DFT results

According to DFT-PBE, Cu2CrSnS4 (space group I-42m) (remark: without LO-TO splitting) has a maximum zone-center phonon frequency (no LO-TO splitting) of 360 cm⁻¹.
At the PET-OMat-S (machine-learned potential) level, Al6Ni2WTi3 (space group P2/m) (remark: without LO-TO splitting) shows a maximum zone-center phonon frequency (no LO-TO splitting) of 375 cm⁻¹.
At the DFT-r2SCAN level, PbSiGe2 (space group P-4m2) (remark: without LO-TO splitting) shows a maximum zone-center phonon frequency (no LO-TO splitting) of 359 cm⁻¹.
According to DFT-r2SCAN, hexagonal close-packed Al (remark: without LO-TO splitting) has a maximum zone-center phonon frequency (no LO-TO splitting) of 334 cm⁻¹.
At the PET-OMat-S (machine-learned potential) level, MnCoB2 (space group Pmn21) (remark: without LO-TO splitting) shows a maximum zone-center phonon frequency (no LO-TO splitting) of 727 cm⁻¹.
At the DFT-r2SCAN level, B2 RhY (space group Pm-3m) (remark: without LO-TO splitting) shows a maximum zone-center phonon frequency (no LO-TO splitting) of 146 cm⁻¹.
At the DFT-PBEsol level, Mg2BaP2 (space group P-3m1) (remark: without LO-TO splitting) shows a maximum zone-center phonon frequency (no LO-TO splitting) of 302 cm⁻¹.
Measurements on unstrained LaB6 (Pm-3m) find a highest zone-centre phonon of 1262 cm⁻¹ (single crystal, A1g mode, highest of the Raman-active modes, Raman scattering). At the DFT-PBE level, LaB6 (space group Pm-3m) (+1.5% [110]/[001] shear strain) (remark: without LO-TO splitting) shows a maximum zone-center phonon frequency (no LO-TO splitting) of 1259 cm⁻¹.
According to PET-OMAD-S (machine-learned potential), MgPbSSe (space group R3m) (remark: without LO-TO splitting) has a maximum zone-center phonon frequency (no LO-TO splitting) of 332 cm⁻¹.
According to SevenNet-0 (machine-learned potential), a 2D slab of ZnCd2Cl6 (in-plane εxx = εyy = +2.4%) (remark: without LO-TO splitting) has a maximum zone-center phonon frequency (no LO-TO splitting) of 202 cm⁻¹.
Experiment gives ZnO (P63mc) a highest zone-centre phonon of 552 cm⁻¹ (the silent B1 mode, at 10 K, by inelastic neutron scattering, on a single crystal). According to PBE+D3, ZnO (space group F-43m) (remark: without LO-TO splitting) has a maximum zone-center phonon frequency (no LO-TO splitting) of 368 cm⁻¹.
At the r2SCAN+D4 level, GaInCu2O4 (space group P-6m2) (remark: without LO-TO splitting) shows a maximum zone-center phonon frequency (no LO-TO splitting) of 749 cm⁻¹.
According to DFT-PBEsol, HgKAs (space group P6_3mc) (remark: without LO-TO splitting) has a maximum zone-center phonon frequency (no LO-TO splitting) of 147 cm⁻¹.
At the PET-MAD-S 1.6 (machine-learned potential) level, RhW (space group P4/mmm) (remark: without LO-TO splitting) shows a maximum zone-center phonon frequency (no LO-TO splitting) of 195 cm⁻¹.
According to MACE-MPA-0+D3(BJ) (machine-learned potential), PAsO4 (space group Pnma) (remark: without LO-TO splitting) has a maximum zone-center phonon frequency (no LO-TO splitting) of 1124 cm⁻¹.
Experimentally, AlN (F-43m) has a highest zone-centre phonon of 646 cm⁻¹ (film, infrared spectroscopic ellipsometry). At the DFT-PBEsol level, AlN (space group P6_3/mmc) (uniaxial [11-20] strain of +1.5%, laterally clamped) (remark: without LO-TO splitting) shows a maximum zone-center phonon frequency (no LO-TO splitting) of 781 cm⁻¹.
Experiment gives ZrBaO3 (Pm-3m) a highest zone-centre phonon of 520 cm⁻¹ (cubic perovskite, ceramic, IR spectroscopy). At the rigid-ion Morse (force field) level, cubic ZrBaO3 (remark: without LO-TO splitting) shows a maximum zone-center phonon frequency (no LO-TO splitting) of 815 cm⁻¹.
At the DFT-r2SCAN level, ordered GaP0.75As0.25 (space group Amm2) (1.5 GPa) (remark: without LO-TO splitting) shows a maximum zone-center phonon frequency (no LO-TO splitting) of 371 cm⁻¹.
In experiments on unstrained InCuO2 (3-layer polytype, R-3m), the highest zone-centre phonon is 678 cm⁻¹ (powder, Raman). According to PET-OMat-S (machine-learned potential), delafossite InCuO2 (ε_biax = -0.5% in the (10-10) plane) (remark: without LO-TO splitting) has a maximum zone-center phonon frequency (no LO-TO splitting) of 635 cm⁻¹.
According to DFT-PBEsol, CaC2-type LuC2 (remark: without LO-TO splitting) has a maximum zone-center phonon frequency (no LO-TO splitting) of 1624 cm⁻¹.
As measured, BaSi2 (orthorhombic, Pnma) has a highest zone-centre phonon of 486 cm⁻¹ (film, Raman microscopy). At the DFT-PBE level, trigonal BaSi2 (space group P-3m1) (+3% [11-20]/[0001] shear strain) (remark: without LO-TO splitting) shows a maximum zone-center phonon frequency (no LO-TO splitting) of 395 cm⁻¹.
At the MACE-MPA-0 (machine-learned potential) level, ZrHfGe2S8 (space group P2) (remark: without LO-TO splitting) shows a maximum zone-center phonon frequency (no LO-TO splitting) of 419 cm⁻¹.
At the EAM (force field) level, beta′-AgMg (biaxially strained by +1.5% in the (111) plane, cell otherwise fixed) (remark: without LO-TO splitting) shows a maximum zone-center phonon frequency (no LO-TO splitting) of 233 cm⁻¹.
When unstrained KLuS2 (R-3m) is measured, the highest zone-centre phonon is 287 cm⁻¹ (single crystal, 300 K, Raman). At the DFT-PBEsol level, KLuS2 (space group R-3m) (-3% biaxial strain in the (10-10) plane) (remark: without LO-TO splitting) shows a maximum zone-center phonon frequency (no LO-TO splitting) of 291 cm⁻¹.
According to PET-MAD-S 1.6 (machine-learned potential), Cs2GeCl6 (space group Fm-3m) (remark: without LO-TO splitting) has a maximum zone-center phonon frequency (no LO-TO splitting) of 296 cm⁻¹.
According to DFT-PBEsol, Be3ZnSe4 (space group R3m) (remark: without LO-TO splitting) has a maximum zone-center phonon frequency (no LO-TO splitting) of 560 cm⁻¹.
According to DFT-r2SCAN, Ru2Th (space group Fd-3m) (ε_biax = -1% in the (001) plane) (remark: without LO-TO splitting) has a maximum zone-center phonon frequency (no LO-TO splitting) of 240 cm⁻¹.
At the DFT-PBE level, AgCo2Ta (space group P4/mmm) (remark: without LO-TO splitting) shows a maximum zone-center phonon frequency (no LO-TO splitting) of 252 cm⁻¹.
At the PBE+D3 level, cubic K3Sb (1 GPa) (remark: without LO-TO splitting) shows a maximum zone-center phonon frequency (no LO-TO splitting) of 121 cm⁻¹.
At the DFT-r2SCAN level, ordered MgSe0.5Te0.5 (space group R3m) (remark: without LO-TO splitting) shows a maximum zone-center phonon frequency (no LO-TO splitting) of 300 cm⁻¹.
Experiment gives Si0.5Ge0.5 (diamond-type random alloy, Fd-3m) a highest zone-centre phonon of 490 cm⁻¹ (film, 300 K, Raman scattering). According to DFT-PBE, ordered Si0.5Ge0.5 (space group Pmma) (remark: without LO-TO splitting) has a maximum zone-center phonon frequency (no LO-TO splitting) of 468 cm⁻¹.
In experiments on HfO2 (P21/c), the highest zone-centre phonon is 773 cm⁻¹ (Raman scattering). According to DFT-PBEsol, t-HfO2 (remark: without LO-TO splitting) has a maximum zone-center phonon frequency (no LO-TO splitting) of 665 cm⁻¹.